{"formula": "NaTiNBr", "sg": "R3m", "xc": "PBE", "DOS within ~0.2 eV of EF [states/eV per atom]": 0.333, "mean magnitude of the group velocity on the Fermi surface [10⁵ m/s]": 1.842, "spin polarization ratio near the Fermi energy [%]": 51.48, "maximum site-projected spin moment [μB]": 1.018}
{"formula": "hexagonal CaCu₅", "sg": "P6/mmm, No. 191", "case": "+1.5% biaxial strain in the (0001) plane", "xc": "LAK", "DOS within ~0.2 eV of EF [states/eV per atom]": 0.395}
{"formula": "tetragonal AsIn₂SbSc₄", "sg": "P4/mmm, No. 123", "xc": "PBEsol", "DOS within ~0.2 eV of EF [states/eV per atom]": 0.876}
{"formula": "hexagonal Ge₂Mo₃Ru₃Si", "sg": "P6̄, No. 174", "xc": "PBE", "DOS within ~0.2 eV of EF [states/eV per atom]": 1.038}
{"formula": "monoclinic CCrN₃Ti₃", "sg": "Cm, No. 8", "case": "-3% uniaxial strain along [001], other dimensions held", "xc": "r2SCAN", "DOS within ~0.2 eV of EF [states/eV per atom]": 0.270, "spin polarization ratio near the Fermi energy [%]": -37.71, "maximum site-projected spin moment [μB]": 1.998, "strain-induced change in total energy [meV/atom]": 15.28, "uniaxial tensile stress (negative in compression) [GPa]": -17.88}
{"formula": "KSrFe4As4", "sg": "C2/m", "case": "-0.5% uniaxial strain along [001]", "xc": "LDA", "DOS within ~0.2 eV of EF [states/eV per atom]": 0.796}
{"formula": "monoclinic C₂Si₃", "sg": "Cm, No. 8", "case": "+1.6% uniaxial strain along [010], other dimensions held", "xc": "GFN1-xTB (tight binding)", "DOS within ~0.2 eV of EF [states/eV per atom]": 0.223, "strain-induced change in total energy [meV/atom]": 1.696, "uniaxial tensile stress (negative in compression) [GPa]": 2.584}
{"formula": "tetragonal Cl₄CuI₂Sr₂", "sg": "I4/mmm, No. 139", "case": "at 4.5 GPa", "xc": "r2SCAN", "DOS within ~0.2 eV of EF [states/eV per atom]": 0.215}
{"formula": "Cd2Na", "sg": "P63/mmc", "case": "at 6 GPa", "xc": "PBEsol", "DOS within ~0.2 eV of EF [states/eV per atom]": 0.292}
{"formula": "orthorhombic MoN₃Nb₂", "sg": "Immm, No. 71", "xc": "PBE", "DOS within ~0.2 eV of EF [states/eV per atom]": 0.576}
{"formula": "rhombohedral BiFeO₃", "sg": "R3m, No. 160", "xc": "PBE", "remark": "not the ground state", "DOS within ~0.2 eV of EF [states/eV per atom]": 0.566, "maximum site-projected spin moment [μB]": 3.131, "measured": "BiFeO3 (rhombohedrally distorted perovskite, R3c): ordered moment = 4.11 μB (single crystal, for Fe)"}
{"formula": "tetragonal ClO₄TbY₂", "sg": "P4/mmm, No. 123", "case": "at 3 GPa", "xc": "PBE", "DOS within ~0.2 eV of EF [states/eV per atom]": 0.664, "spin polarization ratio near the Fermi energy [%]": -94.09, "maximum site-projected spin moment [μB]": 5.865}
{"formula": "tetragonal PbSi", "sg": "I4̄m2, No. 119", "xc": "LDA", "DOS within ~0.2 eV of EF [states/eV per atom]": 0.453}
{"formula": "cubic perovskite CaMoO₃", "case": "at 12 GPa", "xc": "r2SCAN", "DOS within ~0.2 eV of EF [states/eV per atom]": 0.324}
{"formula": "Zr2Si3C3Sn2", "sg": "P3m1", "case": "at 6 GPa", "xc": "optB88-vdW", "DOS within ~0.2 eV of EF [states/eV per atom]": 0.523}
{"formula": "Au3In", "sg": "Pmmn", "case": "+2.4% uniaxial strain along [100]", "xc": "PBE", "DOS within ~0.2 eV of EF [states/eV per atom]": 0.311}
{"formula": "tetragonal CuPdSc₂V₂", "sg": "P4/mmm, No. 123", "xc": "PBEsol", "DOS within ~0.2 eV of EF [states/eV per atom]": 0.843}
{"formula": "tetragonal AgTa", "sg": "P4/nmm, No. 129", "xc": "rev-vdW-DF2", "DOS within ~0.2 eV of EF [states/eV per atom]": 0.809, "mean magnitude of the group velocity on the Fermi surface [10⁵ m/s]": 4.095}
{"formula": "orthorhombic B₄MgSc", "sg": "Pmmm, No. 47", "xc": "PBE", "DOS within ~0.2 eV of EF [states/eV per atom]": 0.198}
{"formula": "MgLaTl", "sg": "P-62m", "case": "-1.6% uniaxial strain along [11-20]", "xc": "PBEsol", "remark": "doubtful", "DOS within ~0.2 eV of EF [states/eV per atom]": 0.259}
{"formula": "orthorhombic N₂NbTa", "sg": "Pmm2, No. 25", "case": "+2% biaxial strain in the (010) plane, other dimensions held", "xc": "PBE", "remark": "doubtful", "DOS within ~0.2 eV of EF [states/eV per atom]": 0.052, "strain-induced change in total energy [meV/atom]": 20.98}
{"formula": "orthorhombic CuPdSn₂", "sg": "Pnnm, No. 58", "xc": "PBE", "DOS within ~0.2 eV of EF [states/eV per atom]": 0.375}
{"formula": "orthorhombic Co₄CuNi₃", "sg": "Pmmm, No. 47", "case": "at 2 GPa", "xc": "PBE", "DOS within ~0.2 eV of EF [states/eV per atom]": 1.174, "spin polarization ratio near the Fermi energy [%]": -73.20, "maximum site-projected spin moment [μB]": 1.763}
{"formula": "trigonal CTaZr", "sg": "P3m1, No. 156", "case": "on the lattice of TaVC", "xc": "r2SCAN", "DOS within ~0.2 eV of EF [states/eV per atom]": 0.575, "mean magnitude of the group velocity on the Fermi surface [10⁵ m/s]": 4.228}